{"compound": "TiPS3", "system": "sheet", "method": "GGA-PBEsol", "remark": "doubtful", "D(E_F) [states/eV per atom]": 0.603, "spin polarization ratio near the Fermi energy [%]": 42.85, "largest on-site spin moment [Bohr magnetons]": 0.416}
{"compound": "ordered Zr₀.₅Ti₀.₅O₂", "space_group": "Pc, #7", "system": "uniaxial strain ε = +1.5% along [100]", "method": "GGA-PBEsol", "theoretical minimum vertical band gap [eV]": 2.916, "lab value": "unstrained Zr0.5Ti0.5O2 (alloy, Pbcn): band gap = 3.65 eV (diffuse reflectance at room temperature)"}
{"compound": "CdSnZnO₃", "space_group": "P4mm, #99", "method": "rev-vdW-DF2", "mass density [g/cm³]": 6.102, "mean NN distance [Å]": 2.135, "a-axis lattice constant [Å]": 3.955, "cell length c [Å]": 11.99, "average distance from the Cd site to its 4 nearest neighbors [Å]": 2.246}
{"compound": "Cd2Mg6S7Se", "space_group": "Cm", "method": "PBEsol+D3(BJ)", "mean atomic volume [A^3/atom]": 23.2}
{"compound": "cubic Laves phase SrPd₂", "system": "using the SrRh₂ cell parameters", "method": "RPBE", "DOS near E_F (about ±0.2 eV) [states/eV per atom]": 0.403}
{"compound": "TaC", "space_group": "P3m1, #156", "method": "GGA-PBE", "mean atomic volume [A^3/atom]": 14.1, "lab value": "TaC (Fm-3m): volume = 11.04 Å³/atom (diffraction)"}
{"compound": "HfSi3C2Ge2", "space_group": "Cmm2", "method": "GGA-PBEsol", "DOS near E_F (about ±0.2 eV) [states/eV per atom]": 0.264}
{"compound": "ZrSSe", "system": "2D form", "method": "revPBE", "enthalpy of formation [eV atom⁻¹]": -1.43}
{"compound": "2H-WTe₂", "method": "rev-vdW-DF2", "softest optical mode frequency at q = 0 (negative if unstable) [cm^-1]": 22.70}
{"compound": "Ta₅Ge₃", "space_group": "I4/mcm, #140", "system": "(001) in-plane biaxial strain of +2.4%", "method": "GGA-PBE", "DOS near E_F (about ±0.4 eV) [states/eV per atom]": 0.393}
{"compound": "Co3PdSi4", "space_group": "R3", "system": "at 12 GPa", "method": "GGA-PBEsol", "mean atomic volume [A^3/atom]": 10.8}
{"compound": "Li₂CuTeS₃I", "space_group": "Cm, #8", "system": "(010) in-plane biaxial strain of +1%", "method": "GGA-PBE", "direction-averaged hole mass m_h (harmonic mean) [m_e]": 0.763, "total energy per atom referenced to zero strain [meV per atom]": 0.496}
{"compound": "TiO₂ (anatase)", "system": "-2.25% uniaxial deformation along [001], cell otherwise fixed", "method": "Buckingham (force field)", "remark": "without LO-TO splitting", "maximum zone-center phonon frequency (no LO-TO splitting) [cm^-1]": 839, "lab value": "unstrained TiO2 (anatase, I41/amd): highest zone-centre phonon = 639 cm⁻¹ (powder, Raman)"}
{"compound": "TaNbV2O10", "space_group": "Amm2", "method": "SevenNet-l3i5+D3(BJ) (machine-learned potential)", "mean atomic volume [A^3/atom]": 16.0}
{"compound": "ordered W₀.₅Mo₀.₅S₂", "space_group": "P-3m1, #164", "method": "PBE+D3(BJ)", "theoretical minimum vertical band gap [eV]": 1.530, "lab value": "W0.5Mo0.5S2 (alloy, 2H, P63/mmc): smallest direct gap = 1.94 eV (80 K, reflectance spectroscopy)"}
{"compound": "PbGa2O4", "space_group": "Ama2", "method": "GGA-PBE", "a-axis lattice constant [Å]": 8.725, "unit cell dimension b [Å]": 9.530, "cell length c [Å]": 5.342, "mass density [g/cm³]": 6.141, "mean NN distance [Å]": 1.926, "lab value": "a = 8.575, b = 9.424, c = 5.22 Å (diffraction, on the paper's own axes)"}
{"compound": "Ti₅C₂N₃", "space_group": "R-3m, #166", "method": "PET-MAD-S 1.6 (machine-learned potential)", "Hill-averaged shear modulus G_H [GPa]": 171.1, "Hill-averaged Young's modulus [GPa]": 420.7, "C11 [GPa]": 480.6, "C12 [GPa]": 144.6, "C13 [GPa]": 157.8, "C33 [GPa]": 451.9, "lab value": "TiC0.40N0.60 (rocksalt (B1), Fm-3m): shear modulus = 200 GPa (ceramic, 300 K, surface Brillouin scattering), Young's modulus = 473 GPa (ceramic, 296 K, surface Brillouin scattering)"}
{"compound": "Mn3Co6Ga2Si", "space_group": "I4/mmm", "method": "GGA-PBEsol", "total magnetic moment per atom [μ_B/atom]": 1.09}
{"compound": "Mo", "space_group": "P6₃/mmc, #194", "method": "PBE+SOC", "theoretical electronic band gap [eV]": 0.00, "lab value": "Mo (Im-3m): band gap = 0 eV (a metal, no gap)"}
{"compound": "TiGeO4", "space_group": "P21/c", "system": "-4.5% uniaxial strain along [100]", "method": "rigid-ion Morse (force field)", "mean atomic volume [A^3/atom]": 9.7}
{"compound": "ordered W₀.₅Mo₀.₅", "space_group": "Cmmm, #65", "system": "uniaxial strain ε = +0.5% along [001]", "method": "GGA-PBE", "softest optical mode frequency at q = 0 (negative if unstable) [cm^-1]": 135.4}
{"compound": "CdZnSSe", "space_group": "P3m1, #156", "method": "PW91", "mean atomic volume [A^3/atom]": 25.2}
{"compound": "ZnSe", "system": "(111) in-plane biaxial strain of +2%", "method": "GGA-PBE", "remark": "doubtful", "static ε_r": 11.4, "lab value": "unstrained ZnSe (zincblende, F-43m): static permittivity = 9.2"}
{"compound": "BaSrZr₂O₆", "space_group": "P4/mmm, #123", "system": "+1.5% biaxial strain in (001), no Poisson relaxation", "method": "GGA-PBE", "remark": "doubtful", "direction-averaged hole mass m_h (harmonic mean) [m_e]": 1.253}
{"compound": "Sc₃InAlN₅", "space_group": "R3m, #160", "method": "GGA-PBE", "static ε_r": 43.2}
{"compound": "PbSnTe₂", "space_group": "R-3m, #166", "method": "GGA-PBEsol", "incompressibility [GPa]": 46}
{"compound": "ordered SnS₁.₅Se₀.₅", "space_group": "Cm, #8", "system": "Cm chemical order, 42% hetero-pairs", "method": "PBE+D3(BJ)", "theoretical electronic band gap [eV]": 0.82}
{"compound": "B2 ZrRu", "space_group": "Pm-3m, #221", "method": "r²SCAN", "a-axis lattice constant [Å]": 3.261, "mass density [g/cm³]": 9.208, "mean NN distance [Å]": 2.824, "lab value": "a = 3.253 Å (diffraction)"}
{"compound": "GaSc2BN4", "space_group": "Pm", "method": "LDA", "m_e* [m_e]": 0.76}
{"compound": "ordered Mg₀.₅Zn₀.₅O", "space_group": "R-3m, #166", "method": "LDA", "theoretical minimum vertical band gap [eV]": 2.945, "lab value": "Mg0.5Zn0.5O (alloy, P63mc): band gap = 4.5 eV (film)"}
{"compound": "L21 MnCu₂Al", "method": "r²SCAN", "remark": "without LO-TO splitting", "maximum zone-center phonon frequency (no LO-TO splitting) [cm^-1]": 281}
{"compound": "SnSi11", "space_group": "P3m1", "system": "on the lattice of GeSi11", "method": "r²SCAN", "mean NN distance [Å]": 2.345, "average distance from the Sn site to its 4 nearest neighbors [Å]": 2.486}